Calculated properties

Within DFT (r2SCAN), Ti4C2SiSn (P-6m2) is found to have a volume of 13.9 Å³/atom.
KTlInTaSe4 (I222) was studied in WC, where its volume equals 29.7 Å³/atom.
SnO (Pmn21) (-1% biaxial strain in the (001) plane) was studied in r2SCAN+rVV10 (remark: doubtful), where its lattice constant c equals 4.067 Å.
InGa4AsBi4 (R3m) was studied in DFT (r2SCAN) (remark: doubtful; metallic, and in good metals electrons carry most of the heat; the lattice part leaves out scattering by electrons, so may be too high), where its mean lattice thermal conductivity at 300 K equals 3.186 W/(m K), its lattice thermal conductivity along the c axis at 300 K equals 1.851 W/(m K) and its mean lattice thermal conductivity at 300 K with a single isotope of each element equals 3.199 W/(m K).
Ti2V4CN5 (P3m1) was studied in PBEsol+DMFT, where its theoretical band gap equals 0.00 eV.
TaAuNi2 (I4/mmm) (with the lattice vectors of TaRhNi2) was studied in rMS-RPBEl, where its magnetic moment equals 0.00 μB/atom.
Cd2Zn2Se3Te (C2) was studied in r2SCAN+D3(BJ) (remark: doubtful: it includes the strain energy of another functional's geometry), where its formation energy equals -0.70 eV/atom.
Experiment gives TiCu (P4/mmm) a volume of 14.08 Å³/atom (diffraction). Within DFT (r2SCAN), TiCu (Pmma) is found to have a volume of 14.2 Å³/atom.